Calculated properties

| crystal | symmetry | system | method | lowest direct E_g^QP (G0W0 from r2SCAN) [eV] | E_g,dir − E_g (G0W0 on r2SCAN) [eV] | experiment |
|---|---|---|---|---|---|---|
| cesium tin oxide Cs2SnO3 | Cmcm | start: r²SCAN | G0W0@r²SCAN | 4.91 | 0.00 | - |
| NaTa3O8 | Ibam | - | G0W0@r²SCAN | 4.64 | 0.13 | - |
| sodium rhenium oxide NaReO4 | Cmcm | start: r²SCAN | G0W0@r²SCAN | 7.72 | 0.00 | - |
| SrBeGeO4 | Cc | - | G0W0@r²SCAN | 7.26 | 0.13 | - |
| LiOH·H2O | C2/m | - | G0W0@r²SCAN | 8.98 | 0.16 | - |
| Hf2GeO6 | C2/c | - | G0W0@r²SCAN | 6.49 | 0.09 | - |
| potassium palladium sulfide KPdS2 | C2/m | start: r²SCAN | G0W0@r²SCAN | 2.55 | 0.40 | - |
| calcium magnesium arsenide CaMg2As2 | P-3m1 | - | G0W0@r²SCAN | 2.86 | 0.38 | - |
| YAgS2 | R-3m | start: r²SCAN | G0W0@r²SCAN | 3.52 | 0.23 | - |
| CaMg2(SO4)3 | P63/m | start: r²SCAN | G0W0@r²SCAN | 9.85 | 0.10 | - |
| barium lutetium zinc oxide BaLu2ZnO5 | Pnma | start: r²SCAN | G0W0@r²SCAN | 5.15 | 0.00 | - |
| BeCO3 | P3121 | start: r²SCAN | G0W0@r²SCAN | 10.13 | 0.12 | - |
| Ruddlesden-Popper Sr2HfO4 | I4/mmm | - | G0W0@r²SCAN | 6.08 | 0.22 | - |
| vacancy-ordered double perovskite Cs2PtI6 | - | start: r²SCAN | G0W0@r²SCAN | 1.85 | 0.00 | band gap = 1.3 eV (powder, experimental gap) |
| lithium gold sulfide LiAuS | Cmme | start: r²SCAN | G0W0@r²SCAN | 3.10 | 0.63 | - |
| rubidium potassium sulfide RbKS | Pnma | - | G0W0@r²SCAN | 4.30 | 0.00 | - |
| olivine Mg2SiO4 | - | - | G0W0@r²SCAN | 8.39 | 0.00 | band gap = 8.7 eV (forsterite, 300 K, normal-incidence specular reflectance) |
| CaH(NH2) | P21/c | - | G0W0@r²SCAN | 6.47 | 0.07 | - |
| xenotime YPO4 | I41/amd | - | G0W0@r²SCAN | 9.25 | 0.03 | band gap = 8.1 eV |
| double perovskite Ba2CaWO6 | Fm-3m | - | G0W0@r²SCAN | 4.80 | 0.05 | Ba2CaWO6 (I4/m): band gap = 3.6 eV (powder, diffuse reflectance) |
| potassium copper antimonide K2CuSb | Cmcm | start: r²SCAN | G0W0@r²SCAN | 2.08 | 0.19 | - |
| KOCN | R3m | start: r²SCAN | G0W0@r²SCAN | 8.38 | 0.25 | - |
| LiBS2O8 | Pc | - | G0W0@r²SCAN | 10.60 | 0.02 | - |
| Li2GeO3 | Cmc21 | start: r²SCAN | G0W0@r²SCAN | 7.12 | 0.03 | optical gap = 6.0 eV |